Simulation summary

When the (100) surface of orthorhombic titanium monosilicide (space group No. 65) (9.1 Å film) is calculated with WC, the electronic density of states near the Fermi level (within about 0.2 eV) is 0.793 states/eV per atom.
When CuPt-type GaAs$_{0.5}$Sb$_{0.5}$ is calculated with DFT (PBE), the unit-cell edge length a is 4.235 Å and the unit cell dimension c is 20.75 Å.
We ran SevenNet-l3i5 (machine-learned potential) on triclinic Zn$_2$SnMgO$_4$ (space group No. 1) and found that its atomic volume is 14 Å^3/atom.
We ran RPBE on a neutral Tl-on-Ga antisite in ZnTlGaO4 (space group R3m) (28-atom cell, from the pure elements) and found that its formation energy is 3.6 eV.
When the (100) surface of orthorhombic IrSbTe (space group No. 29) (6.4 Å film) is calculated with PET-OMat-S (machine-learned potential), the surface formation energy is 0.9 J/m².
We ran HSE06@PBE on the (11-20) surface of anti-CdCl2-type cesium monoxide (14.4 Å film) and found that its calculated lowest direct bandgap is 2.155 eV. Experimentally, bulk Cs2O (R-3m) has a smallest direct gap of 2.2 eV (powder, 4.2 K, optical absorption).
When a 2D sheet of 1T-niobium(IV) selenide (space group No. 164) (1 layer) is calculated with DFT (PBE), the electronic density of states near the Fermi level (within about 0.2 eV) is 0.700 states/eV per atom.
We ran DFT-LDA on the (11-20) surface of hexagonal ordered NiSb$_{0.5}$As$_{0.5}$ (space group No. 187) (11.3 Å film) and found that its vacuum work function is 5.0 eV.
We ran DFT (PBEsol) on the (100) surface of orthorhombic NbTiO$_4$ (space group No. 65) (6.6 Å film) and found that its avg. NN distance r$_{NN}$ is 1.895 Å, its film thickness t from the outermost nuclear positions is 6.219 Å and its shortest interatomic distance is 1.806 Å.
We ran r2SCAN+rVV10 on Si substituting for In in InAlN2 (space group P3m1) (under +1.5% of biaxial strain in the (0001) plane (on the ordered crystal's own axes), 1 in 9) and found that its calculated width of the largest electronic gap close to E$_F$ is 1.585 eV and its calculated E$_{LUMO}$ − E$_{HOMO}$ is 0.000 eV. Measurements on Al0.5In0.5N (alloy, wurtzite, P63mc) find an optical gap of 2.56 eV (film, sputtered on sapphire, degenerate n-type 10^20-10^21 cm-3, Burstein-Moss shifted).
We ran PET-OMAD-S (machine-learned potential) on tetragonal Zr$_2$CN (space group No. 123) and found that its atomic volume is 12 Å^3/atom.
We ran DFT (PBEsol) on trigonal lanthanum yttriate (space group No. 156) and found that its atomic volume is 15 Å^3/atom.
When tetragonal ordered AlP$_{0.4}$As$_{0.6}$ (space group No. 119) is calculated with PET-MAD-S 1.6+D3(BJ) (machine-learned potential), the atomic volume is 22 Å^3/atom.
When a 2D sheet of Sn$_3$S$_3$Te$_2$Se is calculated with DFT (PBE) (remark: doubtful), the ionisation energy is 5.8 eV.
When a neutral Co vacancy in FeCoSi4 (space group R-3m) (24-atom cell, from the pure elements) is calculated with DFT (r2SCAN) (remark: doubtful: it includes the strain energy of another functional's geometry), the formation energy is 2.0 eV.
We ran PET-OMat-S (machine-learned potential) on a neutral silicon-on-manganese antisite defect (next to 8 Mn) in D03 trimanganese silicide (32-atom cell, Mn-rich) and found that its formation energy is 1.2 eV.
We ran PBE+D3(BJ) on a neutral vacancy on the tungsten sublattice in hexagonal WTaS$_4$ (space group No. 187) (24-atom cell) and found that its average outward relaxation of the first-neighbor shell around the defect is 0.037 Å and its max. displacement of host atoms is 0.085 Å.
We ran DFT-LDA on diamond-cubic Ge (space group Fd-3m) and found that its atomic volume is 22 Å^3/atom. When Ge (Fd-3m) is measured, the volume is 22.63 Å³/atom (diffraction).
When a neutral Hf-on-Zr antisite in HfZrO4 (space group P-4m2) (24-atom cell) is calculated with PBE0@PBE, the calculated width of the largest electronic gap close to E$_F$ is 7.048 eV and the calculated E$_{LUMO}$ − E$_{HOMO}$ is 7.048 eV.
We ran PBE+D3(BJ) on As substituting for Se (next to 3 Sb) in BiSbSe2Br2 (space group P21/m) (1 in 8) and found that its unit-cell edge length a is 8.458 Å, its b lattice parameter is 4.052 Å, its unit cell dimension c is 9.988 Å, its average bond length at the dopant site (3 nearest neighbors) is 2.727 Å and its volume change per atom is -0.808 %.
When tetragonal AlSc$_2$YN$_4$ (space group No. 119) is calculated with DFT-LDA, the ρ is 4.837 g/cm3, the avg. NN distance r$_{NN}$ is 2.160 Å, the unit-cell edge length a is 4.510 Å, the unit cell dimension c is 8.840 Å, the mean bond length at the Sc site for 6-fold coordination is 2.245 Å and the mean bond length at the Al site for 6-fold coordination is 2.210 Å.
We ran DFT (r2SCAN) on La2MgIn9 (space group P-3m1) and found that its unit-cell edge length a is 6.637 Å and its unit cell dimension c is 8.294 Å.
When the (0001) surface of hexagonal Na3Bi (space group P63/mmc) (19.3 Å film) is calculated with DFT (PBEsol), the vacuum work function is 2.9 eV.
When the (11-20) surface of rhombohedral ordered PbS$_{0.5}$Se$_{0.5}$ (space group No. 166) (10.6 Å film) is calculated with hybrid DFT (HSE06), the calculated band gap E$_g$ is 0.5 eV. As measured, bulk PbS0.5Se0.5 (alloy, Fm-3m) has a band gap of 0.33 eV (300 K).
When Mg8ZnCdO10 (space group C2/m) is calculated with SCAN (remark: doubtful: it includes the strain energy of another functional's geometry), the alloy formation enthalpy from the Immm parent compounds Mg$_4$ZnO$_5$ and Mg$_4$CdO$_5$ is 2.417 meV atom⁻¹.
We ran DFT (r2SCAN) on substitutional silver on the chromium site in a sheet of chromium silicon tritelluride (1 in 6) and found that its vacuum work function is 5.2 eV.
We ran DFT (PBEsol) on substitutional tin on the gallium site (site 1 of 2) in monoclinic Ga$_2$InAs$_3$ (space group No. 8) (under +0.8% of biaxial strain in the (10-10) plane ({211} on the underlying cubic axes), 12.5% Sn) and found that its calculated E$_{LUMO}$ − E$_{HOMO}$ is 0.000 eV.
We ran DFT (PBEsol) on Cu substituting for Mg in MgO (space group P42/mnm) (1 in 16) and found that its total spin moment m$_s$ of the cell is 1 μ_B and its highest spin moment of any atom is 0.703 μ_B.
We ran DFT (PBE) on a neutral Al-on-Au antisite in AuCuAl4 (space group I422) (24-atom cell) and found that its electronic density of states near the Fermi level (within about 0.4 eV) is 0.299 states/eV per atom.
We ran DFT (PBEsol) on the (110) surface of rock-salt europous oxide (8.8 Å film) and found that its vacuum work function is 2.4 eV. Experimentally, EuO (Fm-3m) has a work function of 1.8 eV.
We ran DFT (r2SCAN) on the (0001) surface of α-gallia (space group No. 167) (9.0 Å film) (remark: doubtful: it includes the strain energy of another functional's geometry) and found that its surface formation energy is 1.5 J/m².
When the (010) surface of orthorhombic In$_3$P$_2$Sb (space group No. 44) (12.9 Å film) is calculated with PBEsol+D3(BJ), the electron affinity is 3.9 eV.